{"compound": "CuSnO2", "space_group": "P4mm", "system": "under uniaxial strain of -1% in the [100] direction", "method": "PBE+D3(BJ)", "average volume per atom [Å3/atom]": 15.0}
{"compound": "Pb2SnSe3", "space_group": "Pmmm", "system": "at 4.5 GPa", "method": "SCAN", "N(E) within ~0.4 eV of EF [states/eV per atom]": 0.351}
{"compound": "CaPdCl6", "space_group": "R-3", "method": "DFT (PBE)", "theoretical minimum direct band gap [eV]": 1.179}
{"compound": "CTi3O8", "space_group": "P3m1", "method": "SevenNet-l3i5 (machine-learned potential)", "formation energy from the elements [eV per atom]": -2.43}
{"compound": "ordered W0.5Mo0.5O3", "system": "sheet, +0.75% in-plane biaxial strain", "method": "DFT (PBE)", "energy difference ΔE with respect to the unstrained lattice [meV/atom]": 0.799, "avg. in-plane σ2D (tension > 0) [N/m]": 1.283}
{"compound": "ruthenium(IV) sulfide (RuS2)", "space_group": "Pnnm", "method": "DFT (PBEsol)", "theoretical density [g/cm³]": 6.102, "average distance from each atom to its closest neighbor [Å]": 2.266, "unit-cell edge length a [Å]": 4.508, "b [Å]": 5.601, "unit-cell parameter c [Å]": 3.561, "mean Ru-site bond distance (CN = 6) [Å]": 2.328, "expt.": "RuS2 (phase not stated): density = 6.14 g/cm³ (powder, black precipitate from aqueous solution)"}
{"compound": "Mn4Ga5Sn", "space_group": "P4/m", "method": "DFT (PBE)", "net magnetic moment μ [μB per atom]": 0.00}
{"compound": "Sn7S2Se5", "space_group": "C2/m", "method": "PET-MAD-S 1.6 (machine-learned potential)", "average volume per atom [Å3/atom]": 26.6}
{"compound": "HfZr2Ti2N5", "space_group": "R-3m", "system": "+2% uniaxial strain along [0001], other dimensions held", "method": "RPBE", "N(E) within ~0.2 eV of EF [states/eV per atom]": 0.364}
{"compound": "ordered Cd0.5Hg0.5S", "space_group": "Cm", "system": "under uniaxial strain of -0.5% in the [100] direction", "method": "DFT (PBEsol)", "average volume per atom [Å3/atom]": 25.1}
{"compound": "ordered Si1.5Ge1.5N4", "space_group": "Pm", "system": "biaxial ε∥ = -2.25%, (001) plane", "method": "PBE0@PBE", "theoretical minimum direct band gap [eV]": 5.744}
{"compound": "ordered GaP0.6As0.4", "space_group": "R3m", "method": "DFT (PBE)", "formation energy from the elements [eV per atom]": -0.39}
{"compound": "ordered Sn0.125Si0.875C", "space_group": "Cm", "method": "DFT-LDA", "remark": "doubtful", "conduction-band effective mass [m_0]": 0.36}
{"compound": "lithium metaniobate (LiNbO3)", "space_group": "C2/m", "system": "biaxial ε∥ = +2%, (001) plane", "method": "DFT (PBE)", "average volume per atom [Å3/atom]": 13.3, "expt.": "unstrained LiNbO3 (R3c): volume = 10.61 Å³/atom (293 K, diffraction)"}
{"compound": "MnFeAl2Sn2", "space_group": "P-4m2", "method": "r2SCAN+rVV10", "net magnetic moment μ [μB per atom]": 0.72}
{"compound": "BiSbSeTe2", "system": "sheet", "method": "PW91", "conduction-band effective mass [m_0]": 0.10}
{"compound": "Ga3AlN3Sb", "space_group": "P3m1", "method": "TPSS", "N(E) within ~0.2 eV of EF [states/eV per atom]": 0.153}
{"compound": "MnFe", "space_group": "P4/mmm", "system": "under uniaxial strain of +1.6% in the [001] direction", "method": "WC", "remark": "doubtful", "N(E) within ~0.2 eV of EF [states/eV per atom]": 1.460, "average electron speed at the Fermi level [10⁵ m/s]": 3.296}
{"compound": "InB4AsSb4", "space_group": "R3m", "method": "DFT (PBE)", "formation energy from the elements [eV per atom]": 0.34}
{"compound": "In2Ga2SSe3", "space_group": "P3m1", "system": "(0001) plane strained biaxially by +2%, remaining dimensions unchanged", "method": "DFT (PBEsol)", "conduction-band effective mass [m_0]": 0.11}
{"compound": "TiCo6Ge6", "space_group": "P6/mmm", "system": "biaxial ε∥ = +1%, (11-20) plane", "method": "DFT-LDA", "N(E) within ~0.4 eV of EF [states/eV per atom]": 0.842}
{"compound": "MgZr2N3Cl", "space_group": "P4/mmm", "method": "PET-OMAD-S (machine-learned potential)", "bulk modulus B [GPa]": 161}
{"compound": "cubic zirconium(IV) oxide", "space_group": "Fm-3m", "method": "DFT-LDA", "bulk modulus B [GPa]": 270, "expt.": "ZrO2 (cubic, Fm-3m): bulk modulus = 239 GPa (film, nanostructure, nanocrystalline, 5-10 nm grains, stabilizer-free, derived from indentation, nanoindentation)"}
{"compound": "face-centered cubic elemental rhodium", "method": "DFT (PBE)", "theoretical density [g/cm³]": 12.17, "average distance from each atom to its closest neighbor [Å]": 2.708, "unit-cell edge length a [Å]": 3.830, "mean Rh-site bond distance (CN = 12) [Å]": 2.708, "expt.": "density = 12.44 g/cm³ (at STP), a = 3.803 Å (296 K, X-ray diffraction)"}